DFT results

Measurements on unstrained Si (Fd-3m) find a volume of 20.02 Å³/atom (298 K, diffraction). modified Tersoff (force field) predicts that lonsdaleite elemental silicon (+0.8% uniaxial strain along [0001]) has a volume per atom of 20.2 Å³/atom. PET-MAD-S 1.6 (machine-learned potential) predicts that HfZr3S8 (space group I-42m) has a volume per atom of 21.1 Å³/atom.